Computed values

* As1 In4 P3 (No. 156): PBEsol V/N 26.0 Å3/atom
* Cu3Au-type Ni₃In: r2SCAN V/N 12.7 Å3/atom
* Na1 O7 Sc1 V2 (No. 5): HSE06 V/N 13.7 Å3/atom
* Bi2 Ca1 Sr1 Zn1 (No. 36): HSE06 V/N 32.6 Å3/atom
* C2 N2 S4 Sc3 Y5 (No. 8): r2SCAN V/N 17.1 Å3/atom
* cubic strontium titanate: HSE06 V/N 11.8 Å3/atom [observed: volume = 11.85 Å³/atom (diffraction)]
* Ge1 La1 Ni1 (No. 194): PET-OMat-S (machine-learned potential) V/N 21.3 Å3/atom
* Ag3 Al1 (No. 166): EAM (force field) V/N 16.8 Å3/atom